Computed values

1. SrSe (Fm-3m), lattice fixed to that of SrTe: GW (G₀W₀@PBE) calculated band gap 3.33 eV; vs lab value: unstrained SrSe (NaCl type, Fm-3m): band gap = 3.81 eV (single crystal, 2 K, indirect, X conduction band to Γ valence band)
2. KBiHf2O6 (Pmm2), at 10 gigapascals: r2SCAN calculated band gap 4.11 eV
3. Ba2ZnS3 (Pnma): HSE06@PBE calculated band gap 2.99 eV; vs lab value: band gap = 3.18 eV (powder, optical absorption spectrum)
4. ZnAl (R-3m), biaxial ε_∥ = +1%, (0001) plane: WC calculated band gap 0.00 eV